First-principles data

Crystal	Space group	System	Theory	Remark	Result	measured
VAu5Ag2	I4/mmm	-	DFT (PBEsol)	-	C11 189.0 GPa; C12 130.0 GPa; C13 142.2 GPa; C33 183.7 GPa; C44 67.48 GPa; Voigt-Reuss-Hill Poisson ratio ν_VRH 0.382	-
C₄H₈N₂O₂Se	P1̄	under uniaxial strain of -3% in the [010] direction	r2SCAN+rVV10	-	calculated band gap E_g 2.49 eV	-
KSbN2	Fd-3m	-	r2SCAN+rVV10	doubtful	harmonic mean of the directional hole effective masses 1.562 m_0	-
OTi₆	P3̄1m	biaxial ε_∥ = -2.4%, (112̄0) plane	HSE06 hybrid DFT	-	volume per atom 14.6 Å³ per atom	unstrained OTi6 (P-31m): volume = 15.43 Å³/atom (diffraction)
gamma-manganese sulfide	P6₃mc	P = 0.5 GPa	PET-OMat-S (machine-learned potential)	not the ground state	volume per atom 22.4 Å³ per atom	MnS (F-43m) at ambient pressure: volume = 21.95 Å³/atom (diffraction)
Cs₃NbO₄	Imm2	biaxial ε_∥ = -1.5%, (001) plane	DFT (PBEsol)	-	calculated band gap E_g 3.53 eV	-
Li₅PS	P4/mmm	-	DFT-LDA	-	volume per atom 13.5 Å³ per atom	-
As₃GaIn₄Sb₂	Cm	-	MACE-MPA-0 (machine-learned potential)	-	E_form -0.20 eV per atom	-
Ti2GaN	P63/mmc	+0.75% uniaxial strain along [0001]	DFT (PBEsol)	-	volume per atom 12.7 Å³ per atom	-
Cd₂Pb₄SSe₄Te	C2	under biaxial strain of +1.6% in the (100) plane, other dimensions fixed	HSE06 hybrid DFT	-	mean distance to the closest neighbouring atom 2.855 Å; d_min(Se–first shell) 2.755 Å; maximum distance from Se to its first-shell neighbors 3.301 Å	-
CaCrRh2	P4/mmm	at 3 GPa	DFT (PBEsol)	-	net spin moment 0.51 Bohr magnetons per atom	-
V2Mn3CoSn2	R3m	-	MACE-MPA-0 (machine-learned potential)	-	C44 46.48 GPa; Voigt-Reuss-Hill Poisson ratio ν_VRH 0.318; aggregate compressional wave velocity V_P 4.861 km/s; transverse elastic wave velocity in the polycrystal 2.511 km/s; θ_D^el 348.4 K	-